According to r²SCAN, averaged at 300 K, rubidium zirconate in Cmc21 has a ⟨m_h*⟩ of 2.50 m_0.
At the r²SCAN+rVV10, averaged at 300 K level, scandium oxyiodide in P4/nmm shows a ⟨m_h*⟩ of 0.58 m_0.
At the r²SCAN, averaged at 300 K level, Y3InO6 in Ia-3 shows a ⟨m_h*⟩ of 9.00 m_0.
At the r²SCAN+rVV10, averaged at 300 K level, 4H-tin diselenide shows a ⟨m_h*⟩ of 1.39 m_0.
At the a calculation of effective masses (r²SCAN on HSE06+D3's structure, without spin-orbit coupling) level, Hf2N2IBr in Pmm2 shows a ⟨m_h*⟩ of 0.51 m_0, an electron DOS mass of 1.33 m_0, an effective electron mass m_n* in the direction of lowest mass of 0.30 m_0, a CB to CB+1 separation ΔE at the CBM k-point of 1.26 eV, a m*_DOS,h of 1.43 m_0 and a hole effective mass in the lightest direction of 0.18 m_0.
According to r²SCAN, averaged at 300 K, KFeSe2 in C2/m has a ⟨m_h*⟩ of 1.47 m_0.
According to a calculation of effective masses (r²SCAN on HSE06's structure, without spin-orbit coupling), gallium arsenate in I41md has a ⟨m_h*⟩ of 1.53 m_0, an electron DOS mass of 0.27 m_0, an effective electron mass m_n* in the direction of lowest mass of 0.26 m_0, an electron effective mass in the heaviest direction of 0.29 m_0, a CB to CB+1 separation ΔE at the CBM k-point of 3.82 eV and a m*_DOS,h of 1.52 m_0.
At the a calculation of effective masses (r²SCAN on HSE06's structure, without spin-orbit coupling) level, LuMg2TaO6 in R3 shows a ⟨m_h*⟩ of 3.16 m_0, an electron DOS mass of 12.65 m_0, an effective electron mass m_n* in the direction of lowest mass of 3.19 m_0, an electron effective mass in the heaviest direction of 5.48 m_0, a CB to CB+1 separation ΔE at the CBM k-point of 0.20 eV and a m*_DOS,h of 7.75 m_0.
At the r²SCAN+rVV10, averaged at 300 K level, YSc2Se3Cl3 in Pmmn shows a ⟨m_h*⟩ of 0.65 m_0.
At the r²SCAN+rVV10, averaged at 300 K level, indium telluride chloride in P21/c shows a ⟨m_h*⟩ of 1.17 m_0.
At the r²SCAN, averaged at 300 K level, CaMg4SiSb2 in R-3m shows a ⟨m_h*⟩ of 0.44 m_0.
According to r²SCAN+rVV10, averaged at 300 K, thallium antimony sulfide in R3 has a ⟨m_h*⟩ of 0.60 m_0.
According to r²SCAN, averaged at 300 K, BaNb2O4 in Pbcm has a ⟨m_h*⟩ of 0.61 m_0.
According to r²SCAN, averaged at 300 K, strontium gallate in Pnma has a ⟨m_h*⟩ of 4.28 m_0.
At the a calculation of effective masses (r²SCAN on HSE06+D3's structure, without spin-orbit coupling) level, molybdenum diselenide in P63/mmc shows a ⟨m_h*⟩ of 0.86 m_0, an electron DOS mass of 1.85 m_0, an effective electron mass m_n* in the direction of lowest mass of 0.43 m_0, an electron effective mass in the heaviest direction of 0.67 m_0, a CB to CB+1 separation ΔE at the CBM k-point of 0.93 eV and a m*_DOS,h of 0.88 m_0. In experiments on MoSe2 (1H monolayer, P63/mmc), the electron mass is 0.8 m_e (monolayer, temperature dependence of Shubnikov-de Haas oscillation amplitude). In experiments on MoSe2 (P63/mmc), the hole mass is 0.6 m_e (monolayer, 80 K, micro-ARPES).
At the r²SCAN, averaged at 300 K level, BaSiN2 in Cmce shows a ⟨m_h*⟩ of 0.98 m_0.
According to r²SCAN, averaged at 300 K, NaCdSb in Pnma has a ⟨m_h*⟩ of 0.52 m_0.
At the r²SCAN, averaged at 300 K level, LiAgPdCl6 in P312 shows a ⟨m_h*⟩ of 0.966 m_0.
According to r²SCAN, averaged at 300 K, Tl2FeIF4 in P4/mmm has a ⟨m_h*⟩ of 0.61 m_0.
According to a calculation of effective masses (r²SCAN on HSE06+D3's structure, without spin-orbit coupling), tin disulfide in Pmmn has a ⟨m_h*⟩ of 1.17 m_0, an electron DOS mass of 1.45 m_0, an effective electron mass m_n* in the direction of lowest mass of 0.75 m_0, an electron effective mass in the heaviest direction of 4.19 m_0, a CB to CB+1 separation ΔE at the CBM k-point of 0.00 eV and a m*_DOS,h of 2.54 m_0.
According to a calculation of effective masses (r²SCAN on HSE06's structure, without spin-orbit coupling), Th3N4 in R-3m has a ⟨m_h*⟩ of 1.07 m_0, an electron DOS mass of 3.17 m_0, an effective electron mass m_n* in the direction of lowest mass of 0.83 m_0, an electron effective mass in the heaviest direction of 1.05 m_0, a CB to CB+1 separation ΔE at the CBM k-point of 1.19 eV and a valence-band density-of-states effective mass in r2SCAN of 3.54 m_0.
At the r²SCAN+D4, averaged at 300 K level, 2H-LiNbS2 shows a ⟨m_h*⟩ of 0.57 m_0.
According to r²SCAN+rVV10, averaged at 300 K, CaIn2Te4 in I-42m has a ⟨m_h*⟩ of 1.44 m_0.
According to a calculation of effective masses (r²SCAN on HSE06's structure, without spin-orbit coupling), LiZnSb in F-43m has a ⟨m_h*⟩ of 0.26 m_0, an electron DOS mass of 0.43 m_0, an effective electron mass m_n* in the direction of lowest mass of 0.22 m_0, an electron effective mass in the heaviest direction of 0.22 m_0, a CB to CB+1 separation ΔE at the CBM k-point of 1.53 eV and a m*_DOS,h of 0.98 m_0.